{"formula": "orthorhombic Au3Hf", "sg": "#59", "xc": "DFT (r2SCAN)", "density [g/cm³]": 17.77, "energy above competing phases [meV/atom]": -11, "cohesive energy [eV/atom]": 4.66, "states at Fermi level [per eV per atom]": 0.41}
{"formula": "AgLuTe2", "sg": "R-3m", "xc": "DFT (r2SCAN)", "net moment [μB/atom]": 0.00}
{"formula": "Zr2N2ICl", "sg": "Pmmn", "xc": "r²SCAN+rVV10", "theoretical least direct gap [eV]": 1.71}
{"formula": "rhombohedral LuCsS2", "sg": "#166", "xc": "r²SCAN+rVV10", "density [g/cm³]": 5.66, "energy above competing phases [meV/atom]": -85, "cohesive energy [eV/atom]": 5.00}
{"formula": "orthorhombic TcTiB4", "sg": "#71", "xc": "DFT (r2SCAN)", "volume [Å³/atom]": 8.4}
{"formula": "monoclinic Rb3GeO3", "sg": "#12", "xc": "DFT (r2SCAN)", "density [g/cm³]": 4.32, "energy above competing phases [meV/atom]": 20, "cohesive energy [eV/atom]": 3.78}
{"formula": "LaAlSi", "sg": "I41md", "xc": "PBEsol, fully quasi-harmonic", "mean linear thermal expansion at 300 K in the full quasi-harmonic approximation by PBEsol [10⁻⁶/K]": 10.4}
{"formula": "ThSiH", "sg": "Cmcm", "xc": "r²SCAN+rVV10", "net moment [μB/atom]": 0.00}
{"formula": "α-lithium azide", "xc": "hybrid DFT (HSE06)", "remark": "without LO-TO splitting", "top optical phonon [cm-1]": 2253, "experimental value": "highest zone-centre phonon = 2092 cm⁻¹ (infrared-active asymmetric azide stretch)"}
{"formula": "trigonal V2ZrO6F2", "sg": "#164", "xc": "r²SCAN, of the electrons alone, at long wavelengths", "birefringence": 0.315, "refractive index": 1.916}
{"formula": "orthorhombic CdPd2Sr2", "sg": "#71", "xc": "PBEsol with the coupling to phonons", "Sommerfeld coefficient γ [mJ/(mol K²)]": 6.56}
{"formula": "hexagonal TiScB4", "sg": "#191", "xc": "DFT (r2SCAN)", "net moment [μB/atom]": 0.00}
{"formula": "trigonal Mo2InCsO8", "sg": "#147", "xc": "DFT (r2SCAN)", "volume [Å³/atom]": 19.6}
{"formula": "tetragonal lithium zinc phosphide", "sg": "#129", "xc": "DFT (r2SCAN)", "volume [Å³/atom]": 16.0, "experimental value": "LiZnP (F-43m): volume = 16.08 Å³/atom (diffraction)"}
{"formula": "Cu3Te2", "sg": "P-421m", "xc": "DFT (r2SCAN)", "net moment [μB/atom]": 0.00}
{"formula": "triclinic Sc6PtCl10", "sg": "#2", "xc": "r²SCAN+rVV10 with independent particles and HSE06's gap, where absorption reaches 1 per μm", "remark": "by direct transitions alone, 0.16 eV above the indirect gap", "photon energy at which absorption reaches 1 per μm [eV]": 1.36}